DFT results

According to SevenNet-0 (machine-learned potential), orthorhombic CaPbTi2O5S in Amm2, #38 has a formation energy of -2.51 eV per atom.

According to DFT (r2SCAN), rhombohedral PdBr2 in R-3m, #166 (remark: doubtful: it includes the strain energy of another functional's geometry) has a formation energy of -0.34 eV per atom. As measured, PdBr2 (P21/c) has a formation enthalpy of -104.2 kJ/mol (298 K).

According to DFT-PBE, tetragonal Co4HfZrSi4 in P4/mmm, #123 has a formation energy of -0.79 eV per atom.

At the PET-OMat-S (machine-learned potential) level, tetragonal Fe4Co3Pt in P4/mmm, #123 shows a formation energy of -0.06 eV per atom.

According to DFT-PBE, α-quartz BeF2 has a formation energy of -3.21 eV per atom. Experiment gives it a formation enthalpy of -1026.8 kJ/mol (quartz type, 298 K).

At the MACE-MPA-0 (machine-learned potential) level, VSnSe4 in C2/m (remark: doubtful: it includes the strain energy of another functional's geometry) shows a formation energy of -0.43 eV per atom.

At the PET-MAD-S 1.6 (machine-learned potential) level, monoclinic TiPdSi2 in P21/m, #11 shows a formation energy of -0.46 eV per atom.

At the DFT (LDA) level, PdNi3GeSi in P21/m shows a formation energy of -0.47 eV per atom.

At the SevenNet-l3i5 (machine-learned potential) level, HfTiSi2O8 in Imm2 shows a formation energy of -2.82 eV per atom.

According to PET-OMat-S (machine-learned potential), monoclinic ordered Al0.5In0.5N in Cm, #8 has a formation energy of -0.69 eV per atom.

According to DFT-PBE, monoclinic NiAl2 in P21/m, #11 has a formation energy of -0.31 eV per atom.

According to DFT (LDA), monoclinic La2Au6SnSiAl2 in C2/m, #12 (remark: doubtful: it includes the strain energy of another functional's geometry) has a formation energy of -0.56 eV per atom.

According to PW91, tetragonal Al4Sb2AsBi in I-42m, #121 (remark: doubtful: it includes the strain energy of another functional's geometry) has a formation energy of -0.21 eV per atom.

At the PET-OMAD-S (machine-learned potential) level, CSi2 in Cm shows a formation energy of 0.18 eV per atom.

According to MACE-MPA-0 (machine-learned potential), orthorhombic RuOCl2 in Immm, #71 (remark: doubtful: it includes the strain energy of another functional's geometry) has a formation energy of -0.88 eV per atom.

At the DFT (r2SCAN) level, monoclinic CrTaN2 in Cm, #8 (remark: not the ground state; doubtful: it includes the strain energy of another functional's geometry) shows a formation energy of -0.65 eV per atom.

At the PET-OMat-S (machine-learned potential) level, monoclinic Cd4Zn4Se3Te5 in Pm, #6 shows a formation energy of -0.52 eV per atom.

At the MACE-MPA-0 (machine-learned potential) level, a sheet of orthorhombic ordered GeS0.5Se0.5 in Pmc21, #26 (layer number N = 1) (remark: doubtful: it includes the strain energy of another functional's geometry) shows a formation energy of -0.22 eV per atom.

At the DFT (LDA) level, monoclinic TiSiN2O in Cm, #8 (remark: doubtful: it includes the strain energy of another functional's geometry) shows a formation energy of -2.04 eV per atom.

According to PET-OMat-S+D3(BJ) (machine-learned potential), Ga4TeSeS2 in P3m1 has a formation energy of -0.53 eV per atom.

At the DFT-PBE level, trigonal ordered HfSe1.2Te0.8 in P3m1, #156 (remark: doubtful: it includes the strain energy of another functional's geometry) shows a formation energy of -1.11 eV per atom.

At the DFT-PBEsol level, HfZrSi2O8 in I-4m2 shows a formation energy of -3.29 eV per atom.

According to DFT-PBE, CuPt-type In0.5Ga0.5P has a formation energy of -0.29 eV per atom.

According to DFT-PBEsol, CdSO4 in Cmcm has a formation energy of -1.45 eV per atom. In the lab, CdSO4 (Pmn21) shows a formation enthalpy of -933.2 kJ/mol (powder, standard thermochemical table).

According to DFT (LDA), monoclinic YScN2 in C2/m, #12 (remark: doubtful: it includes the strain energy of another functional's geometry) has a formation energy of -2.39 eV per atom.

According to DFT (r2SCAN), hexagonal AgCu2Sn in P-6m2, #187 has a formation energy of 0.21 eV per atom.

According to vdW-DF-cx, Mg2Cd2HgTe5 in C2 (remark: doubtful: it includes the strain energy of another functional's geometry) has a formation energy of -0.49 eV per atom.

At the DFT-PBEsol level, MgCdSi2As4 in I-4 shows a formation energy of -0.20 eV per atom.

According to PBE+rVV10L, orthorhombic ordered PdGe0.5Si0.5 in Pmc21, #26 (remark: doubtful: it includes the strain energy of another functional's geometry) has a formation energy of -0.49 eV per atom.

At the SCAN level, tetragonal Cu2AlGaS4 in I-4, #82 (remark: doubtful: it includes the strain energy of another functional's geometry) shows a formation energy of -0.84 eV per atom.

At the optB88-vdW level, a sheet of monoclinic TaMoSe4 in Cm, #8 (layer number N = 1) shows a formation energy of -0.65 eV per atom.

At the MS2 level, hexagonal Hf3Fe3PbGe2 in P-62m, #189 (remark: doubtful: it includes the strain energy of another functional's geometry) shows a formation energy of -0.29 eV per atom.